{"formula": "GaAlP2", "sg": "R3m", "xc": "DFT (PBE)", "remark": "doubtful", "static dielectric constant": 13.0}
{"formula": "ZrGeO4", "sg": "I-4m2", "case": "+3% biaxial strain in the (110) plane, other dimensions held", "xc": "DFT-LDA", "energy relative to the unstrained cell [meV/atom]": 26.14, "mean in-plane stress, positive in tension [GPa]": 10.98}
{"formula": "RhCoAl2", "sg": "P4/mmm", "case": "+1.5% axial strain along [100] at fixed cross-section", "xc": "RPBE", "remark": "without LO-TO splitting", "highest zone-center phonon [cm⁻¹]": 360}
{"formula": "TaWCo4", "sg": "P-6m2", "xc": "EAM (force field)", "volume [Å³ per atom]": 12.9}
{"formula": "SrSnO3 (strontium stannate)", "sg": "Imma", "xc": "SevenNet-l3i5 (machine-learned potential)", "formation energy [eV per atom]": -2.21}
{"formula": "AuCu", "sg": "Pm-3m", "lab value": "AuCu (tetra-auricupride, P4/mmm): density = 15.03 g/cm³", "xc": "DFT (PBE)", "density [g/cm³]": 14.45, "mean distance to the nearest neighbour [Å]": 2.689, "lattice constant a [Å]": 3.105, "shortest distance from Au to another atom [Å]": 2.689}
{"formula": "simple cubic tin", "lab value": "Sn (I41/amd): volume = 27.05 Å³/atom (diffraction)", "xc": "DFT-LDA", "volume [Å³ per atom]": 27.0}
{"formula": "PbGe2C", "sg": "R3m", "xc": "LAK", "density of states within about 0.2 eV of the Fermi level [states/eV per atom]": 0.065}
{"formula": "SnSiGe2O8", "sg": "P2/m", "case": "shear strain of +2.25% between the [001] and [010] directions", "xc": "DFT (PBE)", "mean distance to the nearest neighbour [Å]": 1.878, "shortest distance from Sn to its first shell of neighbours [Å]": 2.005, "longest distance from Sn to its first shell of neighbours [Å]": 2.115}
{"formula": "RuNb2N3", "sg": "P-62m", "xc": "optB88-vdW", "density of states within about 0.4 eV of the Fermi level [states/eV per atom]": 0.775}
{"formula": "KIn2CP", "sg": "P4mm", "xc": "DFT (r2SCAN)", "lattice constant a [Å]": 4.305, "lattice constant c [Å]": 6.898, "density [g/cm³]": 4.049, "mean distance to the nearest neighbour [Å]": 2.499, "shortest distance from P to its first shell of neighbours [Å]": 2.702, "longest distance from P to its first shell of neighbours [Å]": 2.702}
{"formula": "HfTiV2Si4", "sg": "Pm", "xc": "DFT (r2SCAN)", "density of states within about 0.2 eV of the Fermi level [states/eV per atom]": 0.573}
{"formula": "PbSn4S2Te3", "sg": "I4mm", "xc": "DFT (r2SCAN)", "remark": "doubtful: the gap is so narrow that the bands may be inverted", "hole mass (harmonic mean over directions) [m_e]": 0.180}
{"formula": "1T-GeSe2", "sg": "P-3m1", "case": "on the lattice of SnSe2", "xc": "vdW-DF-C09", "remark": "doubtful", "density of states within about 0.2 eV of the Fermi level [states/eV per atom]": 0.315}
{"formula": "Mo2Se3Te", "sg": "Imm2", "case": "-0.75% (010) biaxial strain", "lab value": "Mo2Se3Te (alloy, P63/mmc): optical gap = 1.42 eV (1 layer, photoluminescence peak)", "xc": "r2SCAN+rVV10", "computed smallest direct gap [eV]": 0.984}
{"formula": "wurtzite ZnO", "sg": "P63mc", "lab value": "bulk modulus = 139 GPa (wurtzite)", "xc": "DFT (PBE)", "bulk modulus [GPa]": 129}
{"formula": "TiWAl2", "sg": "Pmmm", "xc": "TPSS", "volume [Å³ per atom]": 15.5}
{"formula": "InGaN2", "sg": "P63mc", "case": "6 GPa", "xc": "DFT (PBEsol)", "electron effective mass [electron masses]": 0.09}
{"formula": "Rb2AgCrF6", "sg": "Fm-3m", "case": "uniaxially strained by -2% along [110]", "xc": "SevenNet-0 (machine-learned potential)", "energy relative to the unstrained cell [meV/atom]": 0.737, "uniaxial stress, positive in tension [GPa]": -0.688}
{"formula": "NiTi martensite", "xc": "DFT (PBE)", "lowest optical phonon at the zone centre (negative if imaginary) [cm⁻¹]": 150.0}
{"formula": "anti-CdCl2-type Cs2O", "sg": "R-3m", "case": "-2.4% biaxial strain in the (0001) plane", "xc": "DFT (PBEsol)", "electron effective mass [electron masses]": 0.36}
{"formula": "chalcopyrite-type zinc tin antimonide", "case": "1 GPa", "xc": "MACE-MPA-0 (machine-learned potential)", "volume [Å³ per atom]": 31.5}
{"formula": "BeS", "sg": "P63/mmc", "lab value": "BeS (F-43m): band gap = 5.5 eV", "xc": "GW (G₀W₀@PBE)", "computed band gap [eV]": 2.21}
{"formula": "BiSbSe3", "case": "2D slab, +1.2% in-plane biaxial strain", "xc": "SevenNet-l3i5+D3(BJ) (machine-learned potential)", "energy relative to the unstrained cell [meV/atom]": 1.679, "mean in-plane stress, positive in tension [N/m]": 0.773}
{"formula": "LaY4P5", "sg": "R-3m", "xc": "DFT-LDA", "formation energy [eV per atom]": -1.67}
{"formula": "ZrNCl (zirconium nitride chloride)", "case": "2D slab, -2.4% in-plane biaxial strain", "xc": "DFT (PBEsol)", "remark": "without LO-TO splitting", "highest zone-center phonon [cm⁻¹]": 704}
{"formula": "VMoO5", "sg": "P4/n", "case": "+2.4% biaxial strain in the (001) plane", "xc": "DFT-LDA", "magnetic moment [μB per atom]": 0.00}
{"formula": "HfSi5N8", "sg": "Pm", "xc": "HSE06@PBE", "computed band gap [eV]": 4.36}
{"formula": "Al2PAs", "sg": "P-4m2", "case": "P-4m2 chemical order, 67% hetero-pairs", "xc": "GFN1-xTB (tight binding)", "energy relative to the P-4m2 order with 22% unlike pairs [meV/atom]": -13.10}
{"formula": "Au4PbSnP4", "sg": "Amm2", "xc": "DFT (PBE)", "density of states within about 0.2 eV of the Fermi level [states/eV per atom]": 0.342}
{"formula": "ReRu", "sg": "R-3m", "xc": "DFT (PBEsol)", "density of states within about 0.2 eV of the Fermi level [states/eV per atom]": 0.978, "energy relative to the P-3m1 structure [meV/atom]": 87.56}
{"formula": "NaLiSiH6", "sg": "F-43m", "case": "uniaxially strained by -0.5% along [111]", "xc": "PBEsol+D3(BJ)", "lowest optical phonon at the zone centre (negative if imaginary) [cm⁻¹]": -205.3}